Computed values

SrMgZn2Ge2, (11-20) slab, ~9 Å thick, indexed on the ordered crystal's axes, outermost Zn replaced by In | r²SCAN | computed band gap 0.00 eV
Mg3Y3PtSi2 [P-62m, #189], (10-10) surface, 18.6 Å thick film | GGA-PBEsol | computed band gap 0.00 eV
ZrCoCu2 [Fmmm, #69] | HSE | computed band gap 0.00 eV
PtAu [Pmmn, #59] | r²SCAN | computed band gap 0.00 eV; vs expt.: Au0.5Pt0.5 (alloy): band gap = 0 eV (metallic, no gap)
C54 TiSi2, (110) surface, 6.2 Å thick film | HSE | computed band gap 0.00 eV; vs expt.: bulk TiSi2 (Fddd): band gap = 0 eV (a metal, no gap)
ordered Rb1.5Na0.5AuSb [Pm, #6] | HSE | computed band gap 1.27 eV
MgSc2MnO6 [R-3, #148] | r²SCAN | computed band gap 2.87 eV
RhTaO4 [P2/c, #13], (001) surface, 7.7 Å thick film | GGA-PBEsol | computed band gap 0.00 eV
Mo2O2ICl7 [P1] | vdW-DF-C09 | computed band gap 0.53 eV
Ba2Ti3Se8 [C2/m, #12] | HSE | computed band gap 1.20 eV
Ti6Sn2O [Fm-3m, #225], (111) surface, 19.1 Å thick film | HSE | computed band gap 0.00 eV
PdAuAgIn2 [P3m1, #156] | HISS | computed band gap 0.00 eV
BiPO4 [Cmcm, #63], (100) surface, 7.0 Å thick film | HSEsol | computed band gap 5.36 eV; vs expt.: bulk BiPO4 (P21/c): band gap = 3.92 eV (powder, diffuse reflectance)
Ru7Co [P-6m2], (11-20) surface, 6.7 Å film | GGA-PBEsol | computed band gap 0.00 eV
Hf2AlSi2 [Immm], (100) surface, 9.6 Å film | HISS | computed band gap 0.00 eV
HfTi2O [Cmmm], (100) surface, 4.6 Å film | r²SCAN | computed band gap 0.00 eV